Computed values

## Al6C3N2 (R-3m, no. 166)
r2SCAN results
calculated band gap: 2.0 eV

## Na7O2Cl3 (I4/mmm, no. 139)
DD-r2SCANH results
calculated band gap: 5.7 eV

## ordered Ba0.5Ca0.5O (P63/mmc, no. 194)
PBE results
calculated band gap: 2.9 eV

## rhombohedral perovskite BiAlO3
HSE06 results
calculated band gap: 4.1 eV

## NaLuHf2O4F4 (I-42m)
DD-r2SCANH with spin-orbit coupling results
calculated band gap: 8.2 eV

## TlSiTe2 (P21/c, no. 14)
r2SCAN results
calculated band gap: 1.1 eV

## CsAuBiAs (C2221, no. 20)
HSE06 results
calculated band gap: 0.5 eV

## Mn7O8 (I4/mmm, no. 139)
r2SCAN+U results
calculated band gap: 0.0 eV

## TlAgSe (Pnma)
an optimally tuned hybrid with spin-orbit coupling results
calculated band gap: 0.8 eV

## Cs2AgScI6 (Fm-3m)
HSE06 results
calculated band gap: 3.1 eV

## TlVCl3 (P63/mmc, no. 194)
r2SCAN+rVV10 results
calculated band gap: 2.1 eV

## BaYb2NiO5 (Immm, no. 71)
HSE06 results
calculated band gap: 3.6 eV

## Sb2AsS2 (C2/m, no. 12)
r2SCAN+D4 results
calculated band gap: 0.4 eV

## Co2(TeO3)Cl2 (P21/m, no. 11)
r2SCAN+rVV10 results
calculated band gap: 1.5 eV

## Rb2TeI6 (I4/m, no. 87)
HSE06 results
calculated band gap: 2.0 eV
experiment: Rb2TeI6 (P4/mnc): optical gap 1.43 eV (optical)

## Ca3AsBr3 (Pm-3m, no. 221)
HSE06 results
calculated band gap: 2.5 eV